Simulation summary

| formula | symmetry | system | expt. | theory | average volume per atom [Å³/atom] |
|---|---|---|---|---|---|
| Ge3Si | C2/m | -0.8% biaxial strain in the (100) plane | - | DFT (PBEsol) | 21.9 |
| ordered HgS0.6Se0.4 | R3m | biaxially strained by +2% in the (0001) plane | - | Stillinger-Weber (force field) | 26.8 |
| Sc3InAl2N6 | C2 | - | - | DFT (PBEsol) | 10.5 |
| ordered InTe0.5S0.5 | R-3m | - | - | PET-MAD-S 1.6 (machine-learned potential) | 26.3 |
| Ni3B | Pnma | - | volume 9.48 Å³/atom (293 K, diffraction) | optB88-vdW | 9.5 |
| FeCo | Imma | - | FeCo (Pm-3m): volume 11.66 Å³/atom (diffraction) | DFT (PBE) | 11.4 |
| La3Y3TaNbSe14 | P1 | - | - | MACE-MPA-0 (machine-learned potential) | 27.0 |
| SnZnS2 | R3m | - | - | rev-vdW-DF2 | 24.8 |
| Na3AsS4 | P-421c | +2.4% biaxial strain in the (100) plane | - | DFT (PBE) | 23.5 |
| Ba3SrTa2O9 | P-3m1 | +1% biaxial strain in the (11-20) plane | unstrained Ba3SrTa2O9 (P63/mmc): volume 16.34 Å³/atom (diffraction) | DFT (PBEsol) | 15.6 |
| Mn3Ni3Sn2 | Pm | -2.4% [100] uniaxial strain | - | DFT (PBE) | 14.1 |
| Li4SrSe2I2 | P4/mmm | - | - | PBE+D3 | 27.5 |
| WSeTe | P63mc | - | - | DFT-LDA | 21.7 |
| MgScSe2I | I-4m2 | - | - | LAK | 30.5 |
| L10 NiPt | - | - | - | DFT (PBEsol) | 12.8 |
| SnSi3CGe3 | Cm | biaxially strained by -1.5% in the (010) plane | - | PET-OMAD-S (machine-learned potential) | 19.0 |